Calculated properties

compound  symmetry  system  measured  method  atomic volume [A^3/atom]
hexagonal CrRh₃  P6₃/mmc  -  -  r2SCAN  13.6
tetragonal NaMgPO₄  I4̄  at 20 GPa  NaMgPO4 (P212121) at ambient pressure: volume 10.93 Å³/atom (293 K, diffraction)  SCAN+rVV10  10.8
rhombohedral LiBiS₂  R3̄m  -  -  r²SCAN+D4  27.6
triclinic SrAs₂S₄  P1  -  -  MS-PBEl  28.2